DFT results

Q: What does r2SCAN+rVV10 give for RuSiZr (space group P2<sub>1</sub>/m)?
A: The volume is 16.0 Å³ per atom.
Experiment gives RuSiZr (P-62m) a volume of 15.78 Å³/atom (diffraction).

Task: estimate the DFT (r2SCAN) result for La2GaSi5 (space group Amm2).
Answer: volume 20.3 Å³ per atom